TlSbTe2 in R-3m
functional: PET-OMat-S (machine-learned potential)
remark: without LO-TO splitting
top optical phonon: 130 cm⁻¹

HfZrSiGeO8 in Cm
functional: MACE-MPA-0 (machine-learned potential)
remark: without LO-TO splitting
top optical phonon: 775 cm⁻¹

TaTiSi2 in Cmmm, biaxially strained by +1.6% in the (010) plane, cell otherwise fixed
functional: PET-OMAD-S (machine-learned potential)
remark: without LO-TO splitting
top optical phonon: 356 cm⁻¹

TaS2, two-dimensional crystal
functional: PBE
remark: without LO-TO splitting
top optical phonon: 365 cm⁻¹

CdCrS2 in R3m
functional: PET-OMat-S (machine-learned potential)
remark: without LO-TO splitting
top optical phonon: 286 cm⁻¹

rock-salt SrTe in Fm-3m, biaxially strained by +1.5% in the (001) plane
functional: PBEsol
remark: without LO-TO splitting
top optical phonon: 125 cm⁻¹

fluorite-type PtAl2 in Fm-3m, biaxially strained by +1% in the (001) plane
functional: PBEsol
remark: without LO-TO splitting
top optical phonon: 312 cm⁻¹

AsI3 in R-3, 1 GPa
functional: LDA
remark: without LO-TO splitting
top optical phonon: 211 cm⁻¹
experimental value: AsI3 (R-3) at ambient pressure: highest zone-centre phonon 216 cm⁻¹ (solid-state vibrational spectra)